Crystal, Space group, System, Theory, Remark, Result, measured
monoclinic W3Ge2Si4, Cm, -, optB86b-vdW, doubtful, electronic DOS in a window of about ±0.2 eV centered on the Fermi energy 0.114 states/eV per atom, -
monoclinic HfTaSe4, P2/m, "biaxial ε∥ = +1.2%, (100) plane", LAK, -, electronic DOS in a window of about ±0.2 eV centered on the Fermi energy 0.337 states/eV per atom, -
B2 rhodium aluminide, Pm-3m, under 3 GPa pressure, GGA-PBEsol, without LO-TO splitting, top zone-centre optical mode 294 cm⁻¹, -
tetragonal Hf2SiC, P4/mmm, -, GGA-PBEsol, -, electronic DOS in a window of about ±0.2 eV centered on the Fermi energy 0.165 states/eV per atom; average vF 4.555 10⁵ m/s, -
monoclinic Ta6O, C2/m, -, GGA-PBE, -, electronic DOS in a window of about ±0.2 eV centered on the Fermi energy 0.520 states/eV per atom, -
monoclinic Ti3NbSi8, Cm, -, PET-MAD-S 1.6 (machine-learned potential), -, lowest optical phonon frequency at Γ (imaginary shown as negative) 140.6 cm⁻¹, -
trigonal antimony(III) sulfide, P-3m1, -, DFT-LDA, -, calculated smallest valence-to-conduction band gap at the same k-point 0.273 eV, "Sb2S3 (Pnma): smallest direct gap 1.72 eV (single crystal, optical absorption)"
orthorhombic Fe2PtPd, Pmmm, -, MACE-MPA-0 (machine-learned potential), -, isotropic shear modulus μ (Hill approximation) 80.54 GPa; isotropic Young's modulus in the Voigt–Reuss–Hill (VRH) scheme 211.3 GPa, -
rhombohedral CsCuF2, R-3m, -, r2SCAN+D3(BJ), doubtful, hole effective mass (harmonic mean over directions) 5.491 m0, -
wurtzite ZnO, P63mc, +3% biaxial strain in the (11-20) plane, PBE+D3(BJ), -, calculated energy band gap 0.56 eV, unstrained ZnO (P63mc): band gap 3.2 eV (bulk)
CaF2-type platinum dialuminide, -, -, MS2, -, volume per atom 17.2 Å^3/atom, volume 17.20 Å³/atom (diffraction)
orthorhombic ScInN2, Pmn21, [001] axis strained uniaxially by +0.8%, MACE-MPA-0 (machine-learned potential), -, volume per atom 15.4 Å^3/atom, -
FeAu2Ni, P4/mmm, -, GGA-PBEsol, not the ground state, volume per atom 14.1 Å^3/atom, -
hexagonal TiSi3O8, P-6m2, "ordered, space group P-6m2, 30% unlike pairs", MACE-MPA-0+D3(BJ) (machine-learned potential), -, total energy with respect to the P3m1 configuration with 50% unlike-atom pairs -6.887 meV/atom, -
tetragonal LaYAl2O6, P4/mmm, -, PW91, -, calculated energy band gap 3.20 eV, -
anhydrous magnesium chloride, -, isolated sheet, PBE0@PBE, -, calculated energy band gap 8.25 eV, -